DFT results

| compound | symmetry | case | method | V/N [Å³ per atom] | experiment |
|---|---|---|---|---|---|
| RuCoNi2Si8 | R3m | at 4 GPa | PET-MAD-S 1.6 (machine-learned potential) | 13 | - |
| lanthanum ruthenium arsenide LaRu3As2 | P6/mmm | -0.8% equibiaxial strain in (0001) | MACE-MPA-0 (machine-learned potential) | 18 | - |
| tetragonal K2SnBr6 | P4/mnc | +2.4% equibiaxial strain in (001) | GGA-PBE | 36 | - |
| tantalum niobium carbide TaNbC2 | R-3m | - | GGA-PBEsol | 11 | - |
| tungsten molybdenum silicide W2MoSi6 | C222 | +1% axial strain in the [001] direction | GGA-PBE | 14 | - |
| SnSi2CGe2 | P3m1 | +2% equibiaxial strain in (0001) | GGA-PBEsol | 20 | - |
| magnesium cadmium oxide MgCd3O4 | P3m1 | - | GGA-PBEsol | 15 | - |
| titanium molybdenum nitride Ti4MoN5 | R-3m | +1% equibiaxial strain in (0001) | PET-OMat-S (machine-learned potential) | 10 | - |
| hafnium tungsten carbide HfWC2 | R-3m | - | PET-OMat-S (machine-learned potential) | 11 | - |
| LaY intermetallic | P-6m2 | +2.4% equibiaxial strain in (0001) | SCAN | 36 | - |
| tantalum vanadium silicide Ta2VSi6 | C222 | +3% equibiaxial strain in (001) | SevenNet-l3i5 (machine-learned potential) | 15 | - |
| indium gallium aluminum antimonide In2Ga3AlSb6 | P3m1 | - | PET-MAD-S 1.6 (machine-learned potential) | 31 | - |
| aluminum indium gallium arsenide AlInGa4As6 | Cm | +1.2% equibiaxial strain in (001) | MACE-MPA-0 (machine-learned potential) | 25 | - |
| Si4CSn3 | Pm | - | GGA-PBEsol | 22 | - |
| GeO2 | I-4m2 | - | MACE-MPA-0 (machine-learned potential) | 18 | GeO2 (P42/mnm): volume 9.20 Å³/atom (diffraction) |
| TlBi intermetallic | Pm-3m | under 1 GPa | GGA-PBEsol | 29 | - |